Calculated properties

HSE06 with spin-orbit coupling run on BiSbTe2 (P3m1, trigonal) finished: HSE06 energy gap without minus with spin-orbit interaction = 0.00 eV, energy gap E_g from HSE06 neglecting spin-orbit interaction = 0.00 eV
r2SCAN+U run on Zn3Ni2Mn4O12 (C2/c, monoclinic) finished: maximum magnetic moment on an individual atom = 3.34 Bohr magnetons, magnetic polarization J = 0.54 T, energy by which FM order is favored over the best competing order = -15 meV per magnetic atom
r2SCAN+U run on kosmochlor (NaCrSi2O6) (remark: the magnetic order is undecided) finished: magnetic polarization J = 0.33 T, energy by which FM order is favored over the best competing order = 0.0 meV per magnetic atom
r2SCAN+U run on nickel(II) orthosilicate (Fd-3m, cubic) finished: mean atomic volume = 9.3 Å3/atom [experimental value: volume = 9.30 Å³/atom (293 K, diffraction)]
r2SCAN+rVV10 run on CsPr(TeO3)2 (P-3m1, trigonal) finished: bulk elastic modulus = 32 GPa
r²SCAN run on CoRuO4 (Cmmm, orthorhombic) finished: mean atomic volume = 9.5 Å3/atom
HSE06 run on ordered Hg0.8Cd0.2Te (P3m1, trigonal) finished: calculated smallest direct band-gap energy E_g,dir = 0.18 eV [experimental value: Hg0.8Cd0.2Te (alloy, F-43m): band gap = 0.16 eV (298 K, optical absorption)]
r²SCAN run on Ti4VN4 (I4/m, tetragonal) finished: E_f = -1.72 eV/atom
r²SCAN run on Heusler Fe2TiGa finished: calculated density = 7.19 g/cm3, decomposition energy (negative if stable) = 103 meV/atom, crystal binding energy relative to isolated atoms = 4.40 eV/atom, electronic DOS g(E_F) = 1.41 per eV per atom
r²SCAN run on LuThSe2 (R-3m, rhombohedral) finished: net magnetic moment μ = 0.00 μ_B/atom
r2SCAN+DMFT at 600 K with a fixed double counting run on Ti2NiSi2 (C2/m, monoclinic) finished: magnetic-ion share of the DMFT DOS at the gap edge where that share is smaller (0 if gapless or if a wide band sets the gap) = 0.00 %
r²SCAN run on Ti3Mn2In (P3m1) finished: calculated density = 6.12 g/cm3, decomposition energy (negative if stable) = 77 meV/atom, crystal binding energy relative to isolated atoms = 3.96 eV/atom, electronic DOS g(E_F) = 0.63 per eV per atom
r²SCAN run on TbFe2Al (P-3m1, trigonal) (remark: 4f levels left out) finished: calculated band gap = 0.00 eV
r²SCAN run on Li2MgH4 (Pbam, orthorhombic), (010)-oriented surface finished: E_surf = 0.32 J/m2
AMSET (on r2SCAN's bands) run on B (Pnnm) finished: electron mobility μ_n in the solar cell = 489.8 cm²/Vs, hole mobility in the cell = 292.1 cm²/Vs
PBEsol run on rhombohedral Cu9S5, (01-15)-oriented surface finished: E_surf = 0.13 J/m2
the RPA on formation and cohesion (on r2SCAN's orbitals) run on SrO2 (Immm) finished: cohesive energy in the random-phase approximation = 4.30 eV/atom, RPA formation energy = -2.16 eV/atom [experimental value: SrO2 (I4/mmm): formation enthalpy = -153.6 kcal/mol (298 K)]
r²SCAN run on O3-NaTiO2, (0001)-oriented surface finished: E_surf = 0.90 J/m2
derived from the RPA on a second structure type (on r2SCAN's orbitals) run on wurtzite cadmium(II) telluride (P63mc, hexagonal) finished: absolute value of the energy difference with respect to the NaCl-type structure in the random-phase approximation = 160 meV/atom
r2SCAN+rVV10 run on table salt finished: shear modulus = 18 GPa, Young's modulus = 45 GPa [experimental value: shear modulus = 14.7 GPa, Young's modulus = 38.3 GPa (halite)]
r2SCAN+rVV10 run on sodium tetrathioarsenate (I-43m, cubic), (411)-oriented surface (remark: may be polar) finished: E_surf = 0.57 J/m2
r2SCAN+rVV10 run on CaSbS2Br (C2/m) finished: shear modulus = 20 GPa, Young's modulus = 49 GPa
r²SCAN run on Rh3Pb2Se2 (R-3m) finished: calculated density = 10.37 g/cm3, decomposition energy (negative if stable) = 9 meV/atom, electronic DOS g(E_F) = 0.42 per eV per atom [experimental value: density = 10.76 g/cm³ (calculated from X-ray cell)]
G0W0 from HSE06 run on ZnBeTe2 (I-42d, tetragonal) finished: lowest direct QP gap from one-shot GW starting from HSE06 = 3.40 eV, difference between the lowest direct and fundamental band gaps (E_dir − E_g) from G₀W₀ on top of HSE06 = 0.08 eV